* IrRuNb6 (space group Pm-3, no. 200): OFR2 volume 17 Å³ per atom
* wurtzite ZnSe (space group P6_3mc, no. 186), at 1 GPa: PET-OMAD-S (machine-learned potential) volume 22 Å³ per atom [measured: ZnSe (P63mc) at ambient pressure: volume = 22.39 Å³/atom (diffraction)]
* V2CdZnCu2O8 (space group C2/m, no. 12): r2SCAN+D3(BJ)-ATM volume 12 Å³ per atom
* graphite (C) (space group P63/mmc), -1% uniaxial strain along [1-100]: GFN1-xTB (tight binding) volume 8 Å³ per atom [measured: unstrained C (P63/mmc): volume = 8.82 Å³/atom (diffraction)]
* TaZr2C2N (space group I4/mmm, no. 139): BEEF-vdW volume 12 Å³ per atom
* Sr6SiGeO2 (space group Imm2), at 0.5 GPa: rev-vdW-DF2 (remark: doubtful: the cell isn't fully relaxed) volume 26 Å³ per atom
* TiAsSe (space group C2/m): PBEsol (remark: doubtful: it relaxed to a cell whose proportions differ from the given one's by over 8%) volume 17 Å³ per atom
* Ir4YCa (space group F-43m, no. 216), +3% biaxial strain in the (001) plane: OFR2 volume 18 Å³ per atom
* Zn3SSeTe (space group Cm, no. 8): SevenNet-0 (machine-learned potential) volume 24 Å³ per atom
* AgRu2Y3 (space group P4/mmm, no. 123): PBEsol volume 20 Å³ per atom
* rhombohedral Al4C3, -1.5% uniaxial strain along [1-100]: PBEsol volume 11 Å³ per atom [measured: unstrained Al4C3 (R-3m): volume = 11.42 Å³/atom (diffraction)]
* W2RuNi (space group I4/mmm): SevenNet-l3i5 (machine-learned potential) volume 14 Å³ per atom
* Nb (space group Fddd, no. 70): r2SCAN volume 18 Å³ per atom [measured: Nb (Im-3m): volume = 18.56 Å³/atom (diffraction)]
* CsCaP (space group P4/nmm), +1% biaxial strain in the (001) plane: BEEF-vdW volume 36 Å³ per atom
* ZrSrN2 (space group R-3m, no. 166), +3.6% biaxial strain in the (0001) plane: vdW-DF2 volume 16 Å³ per atom
* AgCaAs (space group F-43m, no. 216): r2SCAN+D3(BJ) volume 23 Å³ per atom [measured: AgCaAs (P-62m): volume = 21.32 Å³/atom (diffraction)]
* Na3Bi2SbTe6 (space group C2/m): PET-MAD-S 1.6 (machine-learned potential) volume 33 Å³ per atom
* In2ScAlN4 (space group C2/m, no. 12): r2SCAN volume 11 Å³ per atom
* AlScB4 (space group P6/mmm, no. 191), 1 + 1 superlattice: r2SCAN+D3(BJ) volume 9 Å³ per atom
* AuSn (space group Pnma): SevenNet-0 (machine-learned potential) volume 23 Å³ per atom [measured: AuSn (P63/mmc): volume = 22.35 Å³/atom (diffraction)]
* In2Ga2STe2Se (space group Pm): rVV10 volume 30 Å³ per atom
* LiCsTeO4 (space group F-43m, no. 216): r2SCAN volume 22 Å³ per atom
* TiRuIrAl (space group F-43m): HSE06 volume 14 Å³ per atom
* La3In2 (space group Immm), -3.6% biaxial strain in the (010) plane: PBEsol volume 29 Å³ per atom
* TaNbNi2 (space group P4/mmm): TPSS volume 14 Å³ per atom
* AlBiF6 (space group R-3, no. 148), at 8 GPa: PET-MAD-S 1.6 (machine-learned potential) volume 12 Å³ per atom
* TaHfVC3 (space group Imm2, no. 44): HSEsol volume 11 Å³ per atom
* Na3SbS2Se2 (space group Fmm2, no. 42): r2SCAN volume 25 Å³ per atom
* Zn2Sn2MgO5 (space group R3m, no. 160): SevenNet-l3i5 (machine-learned potential) volume 15 Å³ per atom
* 2H-SnS2 (space group P-3m1): PET-OMAD-S+D3(BJ) (machine-learned potential) volume 21 Å³ per atom
* WV (space group Fd-3m, no. 227): r2SCAN volume 15 Å³ per atom
* AlZn2Ba2 (space group C2/m, no. 12): PET-OMat-S (machine-learned potential) volume 31 Å³ per atom